{"formula": "ZnV2O6", "sg": "Amm2", "case": "neutral O vacancy (2-fold site), 36-atom cell", "xc": "optPBE-vdW", "remark": "doubtful", "calculated largest spacing between adjacent energy levels near the Fermi level [eV]": 0.855, "measured": "undoped ZnV2O6 (C2/m): band gap 2.09 eV (powder, diffuse reflectance)"}
{"formula": "MgCdZn2O4", "sg": "No. 82", "case": "P_O, 1 out of 16", "xc": "r2SCAN+D3(BJ)-ATM", "remark": "doubtful", "total spin moment per cell [Bohr magnetons]": 0.333, "maximum spin magnetic moment on a single atom [Bohr magnetons]": 0.121}
{"formula": "LaSc2Ga2", "sg": "No. 139", "case": "Ta_Sc, 1 out of 10", "xc": "r2SCAN", "DOS near E_F (about ±0.4 eV) [states/eV per atom]": 0.888}
{"formula": "BaZnIn (010)", "sg": "No. 12", "case": "film 7.5 angstroms in thickness", "xc": "PBEsol", "DOS near E_F (about ±0.2 eV) [states/eV per atom]": 0.794}
{"formula": "Rh2Co5RuNi4", "sg": "No. 8", "xc": "r2SCAN+rVV10", "remark": "doubtful: it includes the strain energy of another functional's geometry", "ΔH_mix relative to RhCo3Ni2 (Amm2) and RhRu3Ni2 (Amm2) [meV atom⁻¹]": 10.35}
{"formula": "KNaLi2S2", "sg": "No. 99", "case": "Ba_K, 1 out of 4", "xc": "LDA", "remark": "doubtful: it includes the strain energy of another functional's geometry", "substitutional energy [eV]": 0.49}
{"formula": "Y2Pd2Cu3", "sg": "No. 12", "xc": "PET-MAD-S 1.6 (machine-learned potential)", "remark": "without LO-TO splitting", "highest-frequency Γ mode without LO–TO splitting [cm^-1]": 200}
{"formula": "Fe5SiGe2", "sg": "No. 139", "xc": "MACE-MPA-0 (machine-learned potential)", "transverse elastic wave velocity in the polycrystal [km/s]": 3.261, "elastic-constant Debye temperature T_D [K]": 479.9}